Computed values

With PET-OMat-S (machine-learned potential), we obtain for Sn replacing N in cubic In4AsN3 (space group P-43m, No. 215) (substituted fraction x = 1/12) a ΔE_sub of 0.51 eV.

With DFT (PBEsol), we obtain for rhombohedral V3Bi2 (space group R-3m, No. 166) a volume of 18.5 Å^3/atom.

With DFT (PBE), we obtain for tetragonal zinc thiochromite (space group I41/amd, No. 141) a largest local magnetic moment (spin contribution) of 2.687 μB.

With DFT (PBE), we obtain for monoclinic Ca2HfZrTe6 (space group P21/c, No. 14) (remark: doubtful: the gap is so narrow that the bands may be inverted) a hole eff. mass (directional harmonic avg.) of 0.128 m₀.

With DFT (PBE), we obtain for a 2D slab of boron phosphide an ionization potential of 5.13 eV.

Calculations on a monoclinic magnesium metagermanate(100) slab (space group C2/m, No. 12) (18.5 Å thick layer) with revPBE yield an ionization potential of 7.65 eV.

Calculations on orthorhombic W2MoGe2Si4 (space group Imm2, No. 44) with DFT (PBE) (remark: doubtful) yield a D(E) averaged from about 0.2 eV below to about 0.2 eV above EF of 0.131 states/eV per atom.

With DFT (PBE), we obtain for monoclinic PdCo3Ni3AgIn4 (space group Pm, No. 6) (remark: doubtful: the cell and its end members may not have kept one structure) a mixing energy relative to PdNi6AgIn4 and PdCo6AgIn4 in the Pmm2 structure of 12.41 meV atom⁻¹.

With DFT (PBEsol), we obtain for an orthorhombic CuAl5(100) slab (space group Cmmm, No. 65) (5.9 Å thick layer) a surface formation energy of 1.16 J/m².

Calculations on a tetragonal RhCuAl4(100) slab (space group I422, No. 97) (12.0 Å thick layer) with DFT (PBEsol) yield a surface formation energy of 1.74 J/m².

Calculations on an orthorhombic Y2Ni2Ge(100) slab (space group Immm, No. 71) (4.1 Å thick layer) with r2SCAN+rVV10 yield a D(E) averaged from about 0.2 eV below to about 0.2 eV above EF of 0.740 states/eV per atom.

Calculations on an orthorhombic K4HfCS6(010) slab (space group Imm2, No. 44) (11.3 Å thick layer) with optB86b-vdW yield an electron affinity (EA) of 3.15 eV.

Calculations on monoclinic RuCo2NiSi8 (space group Cm, No. 8) with MACE-MPA-0 (machine-learned potential) yield a volume of 13.6 Å^3/atom.

With DFT (PBEsol), we obtain for a rhombohedral Al3InAsSb3(11-20) slab (space group R3m, No. 160) (4.3 Å thick layer) an electron affinity (EA) of 3.45 eV.

With DFT (PBEsol), we obtain for orthorhombic hafnium dioxide (space group P21212, No. 18) an a of 5.118 Å, a unit-cell edge length b of 5.142 Å, a c-axis length of 4.895 Å, a ρ of 10.86 g/cc, a mean nearest-neighbour (NN) spacing of 2.053 Å and a shortest interatomic distance of 2.004 Å. Experiment gives HfO2 (tetragonal, P42/nmc) a density of 10.01 g/cm³ (theoretical density).

With MACE-MPA-0 (machine-learned potential), we obtain for a ramsdellite manganese dioxide(100) slab (space group Pnma, No. 62) (9.0 Å thick layer) (remark: not the ground state) a surface formation energy of 0.86 J/m².

Calculations on neutral antisite Se on the Pd sublattice (site 1 of 2) in monoclinic PdSeS (space group P21/c, No. 14) (calculated in a cell of 24 atoms) with hybrid DFT (HSE06) yield a calculated width of the largest electronic gap close to EF of 0.600 eV and a calculated energy of the lowest unoccupied state relative to the highest occupied state of 0.600 eV. Experiment gives undoped PdSeS (alloy, Pbca) a band gap of 0.65 eV.

With r2SCAN+rVV10, we obtain for a 2D slab of berndtite (tin(IV) sulfide) (space group P-3m1, No. 164) (N = 2 layers) a hole eff. mass (directional harmonic avg.) of 0.447 m₀.

With DFT (PBEsol), we obtain for antifluorite K2PtCl6 (space group Fm-3m) an a of 9.712 Å. Experimentally, K2PtCl6 (Fm-3m) has a = 9.7 Å (K2PtCl6 type).

Calculations on an orthorhombic GeSiO4(010) slab (space group Cmmm, No. 65) (9.2 Å thick layer) with PBE+D3(BJ) yield an electron affinity (EA) of 5.43 eV.

With DFT (PBE), we obtain for a hexagonal HfGa(11-20) slab (space group P-6m2, No. 187) (6.2 Å thick layer) a vacuum work function of 3.31 eV.

With DFT (LDA), we obtain for a rhombohedral ScInO3(0001) slab (space group R-3, No. 148) (18.9 Å thick layer) an electron affinity (EA) of 3.48 eV.

With RPBE, we obtain for the (110) surface of zinc-blende CdTe (space group F-43m) (4.7 Å film) an electron affinity (EA) of 3.32 eV. In the lab, CdTe (F-43m) shows an electron affinity of 4.28 eV.

With PET-MAD-S 1.6+D3(BJ) (machine-learned potential), we obtain for MgCd7S4Te2Se2 (space group Pm) a volume of 27.7 Å^3/atom.

Calculations on a trigonal Zn3SSe2(11-20) slab (space group P3m1, No. 156) (4.0 Å thick layer) with PBE+D4 (remark: doubtful: it includes the strain energy of another functional's geometry) yield a surface formation energy of 0.45 J/m².

Calculations on an orthorhombic NiIn4(110) slab (space group Ccce, No. 68) (11.1 Å thick layer) with DFT (PBE) yield a vacuum work function of 3.89 eV.

Calculations on La2Ni2In (space group P4/mbm) with DFT (PBEsol) yield a formation energy from the elements of -0.44 eV per atom.

Calculations on a neutral missing N atom (next to 1 Al and 3 Ga) in trigonal GaAlN2 (space group P3m1, No. 156) (36-atom supercell at +0.5% equibiaxial strain parallel to (0001), pure elements as reservoirs) with SevenNet-l3i5 (machine-learned potential) yield a formation energy E_f of 4.59 eV.

With MACE-MPA-0 (machine-learned potential), we obtain for Cd replacing Al in trigonal Ge2SbAlTe5 (space group P3m1, No. 156) (substituted fraction x = 1/4) (remark: doubtful: it includes the strain energy of another functional's geometry) a ΔE_sub of 0.32 eV.

Calculations on tetragonal calcium zirconium oxide (space group I4/mcm, No. 140) with SevenNet-l3i5+D3(BJ) (machine-learned potential) yield a volume of 13.4 Å^3/atom. Measurements on CaZrO3 (Pm-3m) find a volume of 12.99 Å³/atom (diffraction).

Calculations on the (110) surface of gamma-TiAl (space group P4/mmm) (10.0 Å film) with EAM (force field) yield a surface formation energy of 1.18 J/m².

Calculations on GaAl4P5 (space group R3m) with SCAN (remark: doubtful: it includes the strain energy of another functional's geometry) yield a formation energy from the elements of -0.69 eV per atom.